Computed values

Formula, Symmetry, System, Functional, Remark, Result, measured
tetragonal MgZn₃Se₄, "I4̄2m, #121", -, "the study of doping limits (r2SCAN, against HSE06's band edges)", -, n-type doping limit below the conduction band minimum -0.12 eV; p-type Fermi-level pinning energy above the valence-band maximum -0.19 eV, -
(130)-oriented orthorhombic Ta₃GaC surface, "Cmcm, #63", -, r²SCAN, "on (130), next to Ta", dissociation barrier of adsorbed H₂O (r2SCAN) 0.41 eV; r2SCAN final-state (FS) energy of H₂O split into neighbouring adsorbates -2.21 eV; ETS for H₂O dissociation in r2SCAN -0.453 eV, -
orthorhombic SnGeO₄, "Cmmm, #65", H interstitial, "r2SCAN, against HSE06's band edges", -, E_f(H_i⁺) at the VBM referenced to H₂(g) -1.83 eV, -
Mg3Hg12RuS16, Fmm2, -, r2SCAN+rVV10, -, total magnetic moment per atom 0.0 μ_B/atom, -
monoclinic Y₂O₂(O₂), "C2/m, #12", compare: mixture, PBEsol, -, band gap calculated with the PBEsol functional 3.77 eV, -
monoclinic La₄Sb₃S, "P2/c, #13", -, r²SCAN, -, bulk modulus 60 GPa, -
rhombohedral Ti₂CO, "R3̄m, #166", -, r²SCAN, -, modulus of elasticity in shear 147 GPa; modulus of elasticity 366 GPa, -
brownmillerite-type Ca₂MnFeO₅, -, -, r2SCAN+U, -, total magnetic moment per atom 0.0 μ_B/atom, -
(112̄0)-oriented C40 tantalum disilicide surface, -, -, r²SCAN, -, work function 4.3 eV, TaSi2 (P6422): work function = 4.75 eV
tetragonal Ca₄Al₆CrO₁₆, "I4̄, #82", -, HSE06, -, calculated minimum direct band gap 4.26 eV, -
ferberite (ferrous tungstate), -, -, r2SCAN+rVV10, -, V/N 11 Å^3/atom, volume = 11.31 Å³/atom (diffraction)
tetragonal KLiMgTe₂, "I4̄m2, #119", -, HSE06, -, calculated band gap Eg 3.0 eV, -
tetragonal Sr₅Au₂O₈, "I4/mmm, #139", -, HSE06, -, calculated minimum direct band gap 2.97 eV; calculated energy gap including spin-orbit interaction 2.95 eV, -
monoclinic strontium manganese diphosphate, "P2₁/c, #14", -, r2SCAN+U, -, calculated minimum direct band gap 4.39 eV; calculated energy gap including spin-orbit interaction 4.39 eV, -
triclinic Bi₇ScTi₁₆O₄₄, "P1, #1", -, r2SCANh, -, V/N 12 Å^3/atom, -
ErRhP, Pnma, (101) surface, the study of adsorption in HSE06+D4 (starting from r2SCAN's structures), -, H adsorption energy (HSE06+D4) -0.78 eV; energy of adsorption of CO from the D4-corrected HSE06 hybrid functional -1.818 eV; difference in adsorption energies (H minus CO) at the HSE06-D4 level 1.03 eV, -
(221)-oriented cubic NiPd₃ surface, "Pm3̄m, #221", -, r²SCAN, -, work function 4.7 eV, -
(111)-oriented orthorhombic ScFeAl surface, "Amm2, #38", -, r²SCAN, -, surface energy γ 1.8 J m-2, -
(201)-oriented tetragonal Hf₃ZrO₈ surface, "P4̄m2, #115", -, r²SCAN, -, surface energy γ 1.2 J m-2, -
A15 V₃Pt, -, -, r²SCAN, -, density 10.48 g/cm³; decomposition energy (negative if stable) -22 meV/atom; crystal binding energy relative to isolated atoms 5.42 eV/atom; electronic DOS g(EF) 1.03 per eV per atom, -
Ca2BiF2, I4/mmm, (103) surface, r²SCAN, -, work function 3.3 eV, -
hexagonal InAlSe₃, "P6₁, #169", -, r2SCAN+rVV10, -, density 4.73 g/cm³; decomposition energy (negative if stable) -13 meV/atom; crystal binding energy relative to isolated atoms 3.74 eV/atom, -
Ba2NbO(PO4)2F, P21, -, HSE06, -, calculated minimum direct band gap 4.83 eV, -
TiVTc2, Fm-3m, (111) surface, r²SCAN, -, surface energy γ 3.2 J m-2, -
(310)-oriented tetragonal Ta₂NbB₂ surface, "P4/mbm, #127", -, r²SCAN, -, surface energy γ 3.5 J m-2, -
cubic Mg₄Te₃Se, "P4̄3m, #215", -, r2SCAN+rVV10, -, calculated band gap Eg 2.7 eV, -
(011̄5)-oriented rhombohedral Mg₂PtCu₃ surface, "R3̄m, #166", -, r²SCAN, -, work function 4.2 eV, -
LaYO3, Ibca, -, "HSE06, of the electrons alone, at long wavelengths", -, optical birefringence 0.008; index of refraction 1.904, -
tetragonal Ga₄GeSb₂Se, "I4̄2m, #121", -, r2SCAN+rVV10, -, density 5.38 g/cm³; decomposition energy (negative if stable) 26 meV/atom; crystal binding energy relative to isolated atoms 3.30 eV/atom, -
(100)-oriented σ-nickel diphosphate surface, "P2₁/c, #14", -, r2SCAN+U, -, surface energy γ 0.9 J m-2, -
orthorhombic CaRhAu, "Imma, #74", -, r²SCAN, -, total magnetic moment per atom 0.0 μ_B/atom, -
tetragonal LiRhSi, "P4/nmm, #129", -, r²SCAN, -, calculated band gap Eg 0.0 eV, -